Calculated properties

With r²SCAN, we obtain for ordered W0.5Mo0.5S2 [R3m, no. 160] (+0.75% equibiaxial strain in (0001)) a directional harmonic mean hole mass ⟨1/mh*⟩⁻¹ of 0.600 m0.
With LDA, we obtain for wurtzite ZnS (ε_[1-100] = +1.5%, uniaxial) a directional harmonic mean hole mass ⟨1/mh*⟩⁻¹ of 0.471 m0, an E(ε) − E(0) of 1.218 meV per atom and a tension-positive uniaxial stress of 1.389 GPa. Experiment gives unstrained ZnS (P63mc) a hole mass of 1.4 m_e (along c, top).
Calculations on ordered Zr0.25Ti0.75O2 [Cm, no. 8] (+1.6% equibiaxial strain in (100)) with GGA-PBE (remark: doubtful) yield a directional harmonic mean hole mass ⟨1/mh*⟩⁻¹ of 6.731 m0.
With GGA-PBE, we obtain for Li4ZnCd3As4 [P-43m] (at 4 GPa) a directional harmonic mean hole mass ⟨1/mh*⟩⁻¹ of 0.076 m0.
Calculations on SnTiSr2O6 [Pmm2, no. 25] (at 7.5 GPa) with PW91 (remark: doubtful) yield a directional harmonic mean hole mass ⟨1/mh*⟩⁻¹ of 1.078 m0.
With LDA, we obtain for wurtzite ZnSe [P6_3mc, no. 186] a directional harmonic mean hole mass ⟨1/mh*⟩⁻¹ of 0.234 m0. When ZnSe (F-43m) is measured, the hole mass is 0.6 m_e (density-of-states).
With LDA, we obtain for GeSb2S4 [R3m] (-0.5% uniaxial strain along [0001]) (remark: doubtful: the gap is so narrow that the bands may be inverted) a directional harmonic mean hole mass ⟨1/mh*⟩⁻¹ of 0.160 m0.
With r²SCAN, we obtain for chalcopyrite ZnGeP2 (-3% equibiaxial strain in (001)) a directional harmonic mean hole mass ⟨1/mh*⟩⁻¹ of 0.214 m0, an E(ε) − E(0) of 17.73 meV per atom and a mean in-plane stress σ∥ (positive = tensile) of -4.832 GPa. Measurements on unstrained ZnGeP2 (chalcopyrite, I-42d) find a hole mass of 0.5 m_e.
With GGA-PBEsol, we obtain for Ge3SiO8 [C2/m] (+0.75% uniaxial strain along [100]) a directional harmonic mean hole mass ⟨1/mh*⟩⁻¹ of 1.293 m0, an E(ε) − E(0) of 0.320 meV per atom and a tension-positive uniaxial stress of 1.577 GPa.
Calculations on a 2D form of HfSSe with MS2 yield a directional harmonic mean hole mass ⟨1/mh*⟩⁻¹ of 0.216 m0.
Calculations on ordered Ga0.75Al0.25N [Pm, no. 6] (-2.25% equibiaxial strain in (001)) with GGA-PBE yield a directional harmonic mean hole mass ⟨1/mh*⟩⁻¹ of 0.562 m0, an E(ε) − E(0) of 14.10 meV per atom and a mean in-plane stress σ∥ (positive = tensile) of -8.851 GPa.
With GGA-PBE, we obtain for AlSc2N3 [P-3m1, no. 164] a directional harmonic mean hole mass ⟨1/mh*⟩⁻¹ of 0.442 m0, a shear modulus (VRH average) of 144.8 GPa, a Young's modulus (Voigt–Reuss–Hill average) of 353.7 GPa, an elastic stiffness c11 of 426.7 GPa and an elastic stiffness c12 of 120.1 GPa.
With r²SCAN, we obtain for AlScO3 [Pm-3m, no. 221] a directional harmonic mean hole mass ⟨1/mh*⟩⁻¹ of 0.658 m0 and a ΔE relative to R-3c of 330.3 meV per atom.
With r2SCAN+rVV10, we obtain for Ga5AlP5As [Cm] (at 0.5 GPa) a directional harmonic mean hole mass ⟨1/mh*⟩⁻¹ of 0.253 m0.
With GGA-PBE, we obtain for Cs2SnGeBr6 [P4/m] (+0.8% biaxial strain in the (100) plane) (remark: doubtful: the gap is so narrow that the bands may be inverted) a directional harmonic mean hole mass ⟨1/mh*⟩⁻¹ of 0.042 m0.
With GGA-PBEsol, we obtain for Ba3B2N4 [P2_12_12_1, no. 19] ((001) plane strained biaxially by +2.4%, remaining dimensions unchanged) (remark: doubtful) a directional harmonic mean hole mass ⟨1/mh*⟩⁻¹ of 4.415 m0 and an E(ε) − E(0) of 8.667 meV per atom.